DFT results

Crystal  Symmetry  System  Functional  Remark  Average volume per atom [A^3/atom]  expt.
Cd4SeSTe2  P4/mmm  -  DFT (PBEsol)  -  24  -
BiK2NbO6  Fm-3m, cubic  -  SevenNet-l3i5 (machine-learned potential)  -  14  -
Sn5Ge3Si2  Cm  +0.5% biaxial strain in the (001) plane  PET-OMat-S (machine-learned potential)  -  29  -
Co  Im-3m  -  DFT (PBEsol)  -  11  Co (Fm-3m): volume = 11.13 Å³/atom (291 K, diffraction)
Ti4NiP  P4/mcc  +0.75% biaxial strain in the (100) plane  PET-OMat-S (machine-learned potential)  -  15  -
CuGe2SrZn  I-4m2, tetragonal  biaxial ε_∥ = -0.75%, (001) plane  PET-MAD-S 1.6 (machine-learned potential)  -  19  -
Bi3SbTe6  R3m  +1% biaxial strain in the (001) plane  GFN1-xTB (tight binding)  -  30  -
La5Sn3  P6_3/mcm, hexagonal  -  DFT (PBEsol)  -  33  -
ordered Hg0.5Zn0.5S  R3m, rhombohedral  external pressure of 6 GPa  revTPSS  -  21  -
LiCuO2  P3m1  -  PET-OMat-S (machine-learned potential)  -  10  -
ordered Mg0.5Zn0.5Sc2O4  F-43m, cubic  -  SevenNet-0 (machine-learned potential)  -  12  -
C  R-3m, rhombohedral  initial structure: R-3m, variant 1  GFN1-xTB (tight binding)  -  9  C (Fd-3m): volume = 5.67 Å³/atom (diffraction)
ordered In0.5Ga0.5P  P3m1, trigonal  -1.6% uniaxial deformation along [0001]  PET-OMat-S+D3(BJ) (machine-learned potential)  -  23  -
ordered TiSi0.5Ge0.5O4  Immm, orthorhombic  biaxial ε_∥ = +0.5%, (001) plane  DFT (PBEsol)  -  10  -
Al2BGaInN5  R3m, rhombohedral  -  DFT (PBEsol)  -  11  -
ordered Hf0.5Zr0.5GeO4  Amm2, orthorhombic  -  MACE-MPA-0 (machine-learned potential)  -  11  -
MnFeGa4O8  F-43m  -1.2% uniaxial strain along [110]  DFT (PBEsol)  not the ground state  11  -
alpha-NaS  P-62m, hexagonal  external pressure of 2 GPa  PBE+D3  -  21  NaS (R-3m) at ambient pressure: volume = 26.23 Å³/atom (diffraction)
Mn2NiPt  Cmmm, orthorhombic  -  DFT (PBEsol)  -  13  -
rocksalt GaN  Fm-3m, cubic  -0.8% uniaxial deformation along [111]  r2SCAN meta-GGA  -  9  unstrained GaN (P63mc): volume = 11.52 Å³/atom (diffraction)
BrCl2PbTl  Pmma, orthorhombic  -  DFT (PBEsol)  -  35  -
B2CLuNi2  I4/mmm, tetragonal  -  PW91  -  11  -
wurtzite InSb  -  initialized in the wurtzite phase  PBE+D4  -  35  InSb (F-43m): volume = 34.12 Å³/atom (diffraction)
ordered Ge0.25Si1.75C  P3m1, trigonal  -  GFN1-xTB (tight binding)  -  14  -